formula, space group, case, observed, method, remark, ω_max(Γ) [cm-1]
HfCoGe2Si2, R3m, -, -, MACE-MPA-0 (machine-learned potential), without LO-TO splitting, 378
δ1-MoN, -, +2% uniaxial strain parallel to [1-100], -, r2SCAN, without LO-TO splitting, 494
CdHgSTe, R3m, -1.5% biaxial strain in the (0001) plane, -, Stillinger-Weber (force field), without LO-TO splitting, 336
AuNi3Sn4, No. 10, -, -, PW91, without LO-TO splitting, 258
Zr2Ti2CoPt, No. 12, -, -, EAM (force field), without LO-TO splitting, 384
InAlPAs, No. 160, -, -, optB88-vdW, without LO-TO splitting, 363
zinc-blende GaN, No. 216, +3% (001) biaxial strain, unstrained GaN (F-43m): highest zone-centre phonon = 552 cm⁻¹, PBEsol, without LO-TO splitting, 520
IrPt3Si4, No. 6, -, -, SevenNet-l3i5 (machine-learned potential), without LO-TO splitting, 383